Computed values

zinc blende CdS [F-43m, #216] / GGA-PBEsol / cell volume per atom: 24.8 A^3/atom [lab value: volume = 24.81 Å³/atom (diffraction)]
trigonal SnGe2C [P3m1, #156] / r²SCAN+rVV10 / cell volume per atom: 19.1 A^3/atom
monoclinic PdPtGeSi [P21/m, #11] / PET-OMat-S (machine-learned potential) / cell volume per atom: 16.1 A^3/atom
trigonal ordered Cd0.5Zn0.5S [P-3m1, #164] / optB88-vdW / cell volume per atom: 21.9 A^3/atom
monoclinic V2NbHfO8 [C2/m, #12], magnetic ordering: ferromagnetic / DFT-LDA / cell volume per atom: 10.7 A^3/atom
orthorhombic PbHfSi2O8 [Pmmm, #47], under 7.5 GPa pressure / PET-OMAD-S (machine-learned potential) / cell volume per atom: 10.4 A^3/atom
orthorhombic AlBN2 [Imm2, #44], -0.8% [010] uniaxial strain / PBE+D3(BJ) / cell volume per atom: 9.5 A^3/atom
ReSSe [P-3m1] / PBE+D3(BJ) / cell volume per atom: 18.0 A^3/atom
LaLuO3 [R-3c] / MACE-MPA-0 (machine-learned potential) / cell volume per atom: 14.8 A^3/atom
AuCuSn2 [P-3m1], -1.5% uniaxial strain along [1-100] / GGA-PBE / cell volume per atom: 21.4 A^3/atom
rhombohedral Si2CGe [R3m, #160], +1% [0001] uniaxial strain / GFN1-xTB (tight binding) / cell volume per atom: 16.7 A^3/atom
orthorhombic Ni2FeMo [Pmmm, #47], (001) in-plane biaxial strain of +3% / MACE-MPA-0 (machine-learned potential) / cell volume per atom: 12.8 A^3/atom
cubic AlMn3C [Pm-3m, #221], ISPIN = 1 / GGA-PBE / cell volume per atom: 10.8 A^3/atom
cubic Au8S [F-43m, #216], under 2 GPa pressure / r²SCAN / cell volume per atom: 19.4 A^3/atom
rock salt PbSe, (111) in-plane biaxial strain of +2% / GGA-PBEsol / cell volume per atom: 30.2 A^3/atom [lab value: unstrained PbSe (Fm-3m): volume = 28.71 Å³/atom (diffraction)]
Ga3AlP3As [Cm], +3% biaxial strain in the (001) plane / DFT-LDA / cell volume per atom: 21.1 A^3/atom
Cs2LuAgI6 [Fm-3m] / revPBE+D3(BJ) / cell volume per atom: 42.9 A^3/atom
hexagonal Zn3Zr [P63/mmc, #194] / GGA-PBEsol / cell volume per atom: 15.7 A^3/atom
orthorhombic ordered W0.6Mo0.4N [Amm2, #38], (100) in-plane biaxial strain of +0.8% / PET-OMat-S (machine-learned potential) / cell volume per atom: 10.4 A^3/atom
trigonal MoVN2 [P-3m1, #164] / GGA-PBEsol / cell volume per atom: 9.1 A^3/atom
CuAu-ordered Ga0.5Al0.5As / PBE+D3(BJ) / cell volume per atom: 22.9 A^3/atom
orthorhombic ordered BiOCl0.75Br0.25 [Amm2, #38], (001) in-plane biaxial strain of +1.5% / SevenNet-0+D3(BJ) (machine-learned potential) / cell volume per atom: 19.2 A^3/atom
β-Si3N4 [P63/m, #176] / PBE+D3 / cell volume per atom: 10.5 A^3/atom [lab value: volume = 10.39 Å³/atom (200 K, diffraction)]
trigonal ordered InSe0.75S0.25 [P3m1, #156], P3m1 configuration, 0% heteroatomic pairs / PET-OMat-S+D3(BJ) (machine-learned potential) / cell volume per atom: 28.5 A^3/atom
monoclinic Ga4YCsH4 [P2/m, #10] / GGA-PBEsol / cell volume per atom: 15.7 A^3/atom
monoclinic ordered Ge0.75Si0.25O2 [P2, #3], (100) in-plane biaxial strain of -0.75% / rigid-ion Morse (force field) / cell volume per atom: 9.0 A^3/atom
Na2OsO4 [P-62m] / GGA-PBE / cell volume per atom: 12.4 A^3/atom
PbGe5 [C2/m], +1.5% uniaxial strain along [100] / WC / cell volume per atom: 26.3 A^3/atom
rhombohedral TlRbO2 [R-3m, #166] / GGA-PBEsol / cell volume per atom: 16.6 A^3/atom
Ta2O5 [C2/m], -1% biaxial strain in the (001) plane / SevenNet-l3i5 (machine-learned potential) / cell volume per atom: 13.6 A^3/atom [lab value: unstrained Ta2O5 (Pmmm): volume = 12.73 Å³/atom (diffraction)]
Sr2MgBiO6 [Fm-3m] / r²SCAN / cell volume per atom: 13.6 A^3/atom
hexagonal ZnCa5O6 [P-6m2, #187] / PET-OMat-S (machine-learned potential) / cell volume per atom: 16.0 A^3/atom